Computed values

YRhCuSi2 (I-4m2) by MS2 => enthalpy of formation -0.72 eV/atom
Rb₃InI₄ (Cmmm) by TASK (remark: doubtful) => hole effective mass mh* harmonically averaged over directions 5.105 m_e
TlSeO₃F (P2₁/m) by HSE06 => calculated band gap Eg 2.59 eV
Zr₂Ir (I4/mmm) by HSE06 (remark: without LO-TO splitting) => maximum zone-center phonon frequency (no LO-TO splitting) 255 cm-1
Rb4IrO4 (C2/m) by PBEsol (remark: doubtful: the gap is so narrow that the bands may be inverted) => conduction-band effective mass 4.57 m_e
2H-WTe₂ by LDA => calculated band gap Eg 0.86 eV [lab value: WTe2 (1T' monolayer, Pmn21): band gap 0.06 eV (monolayer, film, ARPES)]
Zr₂MoAu (Fm3̄m) by PET-OMat-S (machine-learned potential) (remark: without LO-TO splitting) => maximum zone-center phonon frequency (no LO-TO splitting) 187 cm-1
stannite-type Cu₂ZnGeTe₄, +1.5% [100] uniaxial strain, lateral dimensions fixed by r2SCAN (remark: without LO-TO splitting) => maximum zone-center phonon frequency (no LO-TO splitting) 218 cm-1
Au3Hg2In3Te8 (P-4) by PBEsol => calculated band gap Eg 0.00 eV
Mg₂Cd₂Se₃Te (Pm) by PBEsol => conduction-band effective mass 0.12 m_e
GaAl₃AsBi₃ (P3m1) by r2SCAN => mean atomic volume 29.8 Å^3/atom
Mg₂LaYZn₄In₂ (C222) by PET-OMat-S (machine-learned potential) => bulk modulus K 57 GPa
BeCd₄Se₅ (R3m) by LDA+U => calculated Eg (direct) 0.534 eV
HgBe3S3Se (R3m) by HSE06 => calculated band gap Eg 2.23 eV
Sr₂N₂H (C2/c) by HSE06 => shear modulus (VRH average) 20.93 GPa, Young's modulus (Voigt–Reuss–Hill average) 53.57 GPa, Poisson's ratio (Voigt–Reuss–Hill average) 0.280, polycrystalline longitudinal sound velocity 4.248 km/s, polycrystalline shear wave velocity 2.350 km/s, θD from the mean sound velocity 298.0 K
Si3P4 (P31c) by N12 => enthalpy of formation -0.03 eV/atom